formula; symmetry; case; measured; functional; remark; result
B2Te5; I4/m; -; -; PW91; -; lowest ω_opt(Γ) (< 0 if imaginary) 85.73 cm-1
KO3Br; R3m, No. 160; +2.4% [1-100] uniaxial strain; unstrained KO3Br (R3m): refractive index 1.678 (powder, at 589 nm, in the basal plane, grain immersion); r2SCAN+D3(BJ); -; "lowest ω_opt(Γ) (< 0 if imaginary) 93.01 cm-1; average ε_∞ 2.819; mean long-wavelength refractive index 1.679"
Pb2MgSe2Te; P-3m1, No. 164; +1.6% [0001] uniaxial strain; -; PET-MAD-S 1.6 (machine-learned potential); -; lowest ω_opt(Γ) (< 0 if imaginary) 45.30 cm-1
LaNi3B2; P6/mmm, No. 191; -; -; PBEsol; -; lowest ω_opt(Γ) (< 0 if imaginary) 124.1 cm-1
HgTe; P3221; +1% biaxial strain in the (0001) plane; -; PBE; -; lowest ω_opt(Γ) (< 0 if imaginary) 17.04 cm-1
CdI2-type MgBr2; -; -1% isotropic strain within the (0001) plane; -; PET-MAD-S 1.6+D3(BJ) (machine-learned potential); -; lowest ω_opt(Γ) (< 0 if imaginary) 97.80 cm-1
δ-AuSn; P63/mmc, No. 194; applied [0001]–[11-20] shear of +1.5%; -; PET-OMat-S (machine-learned potential); -; lowest ω_opt(Γ) (< 0 if imaginary) 43.27 cm-1
Pd3Ni3GeSi2; P-6; -; -; SevenNet-l3i5 (machine-learned potential); -; lowest ω_opt(Γ) (< 0 if imaginary) 90.73 cm-1
Ta4GeC3; P-43m, No. 215; -; -; PET-OMat-S (machine-learned potential); -; lowest ω_opt(Γ) (< 0 if imaginary) 80.88 cm-1
Li3N; P6/mmm; +1% uniaxial strain along [0001]; unstrained Li3N (P6/mmm): refractive index 2.12 (at 589 nm); PBEsol; doubtful; "lowest ω_opt(Γ) (< 0 if imaginary) -100.0 cm-1; average ε_∞ 5.997; mean long-wavelength refractive index 2.449"
RbTaO3; Amm2, No. 38; -; -; PBE; -; "lowest ω_opt(Γ) (< 0 if imaginary) 59.64 cm-1; average ε_∞ 5.122; mean long-wavelength refractive index 2.263"
Mg2ZrTiO6; P4/mmm; -; -; MACE-MPA-0 (machine-learned potential); -; lowest ω_opt(Γ) (< 0 if imaginary) -244.1 cm-1
Ga6PNAs4; Pmm2, No. 25; -; -; PET-OMat-S (machine-learned potential); -; lowest ω_opt(Γ) (< 0 if imaginary) 56.36 cm-1
MgGeO3; R32, No. 155; under 8 GPa; MgGeO3 (phase not stated) at ambient pressure: refractive index 1.755 (at 589 nm, middle principal value); PBE; -; "lowest ω_opt(Γ) (< 0 if imaginary) 217.8 cm-1; average ε_∞ 3.753; mean long-wavelength refractive index 1.937; optical anisotropy Δn (n_e − n_o) 0.037"
Bi2Te3; R-3m, No. 166; -; -; GFN1-xTB (tight binding); -; lowest ω_opt(Γ) (< 0 if imaginary) 45.29 cm-1
NiAs-type ScTe; -; +3% (0001) biaxial strain, out-of-plane dimension fixed; -; PBEsol; -; lowest ω_opt(Γ) (< 0 if imaginary) 110.8 cm-1
SiGe7; P-43m; +1.6% biaxial strain in the (111) plane; -; LDA; -; lowest ω_opt(Γ) (< 0 if imaginary) 80.41 cm-1
GaAl2PAs2; I-4m2, No. 119; +1% isotropic strain within the (001) plane; -; GFN1-xTB (tight binding); -; lowest ω_opt(Γ) (< 0 if imaginary) 65.01 cm-1
anatase-type ZrO2; I41/amd; -0.5% uniaxial strain along [001]; unstrained ZrO2 (phase not stated): electronic permittivity 4.8 (from refractive index squared), refractive index 2.19 (average index), size of the birefringence 0.07; PBEsol; -; "lowest ω_opt(Γ) (< 0 if imaginary) 128.8 cm-1; average ε_∞ 4.479; mean long-wavelength refractive index 2.116; optical anisotropy Δn (n_e − n_o) -0.050"
Pt2Mo-type VNi2; -; -1% [100] uniaxial strain; -; PET-OMAD-S (machine-learned potential); -; lowest ω_opt(Γ) (< 0 if imaginary) 186.6 cm-1
PbZnS2; P-4m2; -; -; PBEsol; -; lowest ω_opt(Γ) (< 0 if imaginary) 53.18 cm-1
Pd2ScHg; Fm-3m, No. 225; in the Pd2AuHg lattice; -; SevenNet-l3i5 (machine-learned potential); -; lowest ω_opt(Γ) (< 0 if imaginary) 80.95 cm-1
Li5TaSe5; C2/m; -; -; MACE-MPA-0 (machine-learned potential); -; lowest ω_opt(Γ) (< 0 if imaginary) -69.71 cm-1
GeSi2; P3m1; -1.6% biaxial strain in the (11-20) plane; -; PBEsol; -; lowest ω_opt(Γ) (< 0 if imaginary) 67.70 cm-1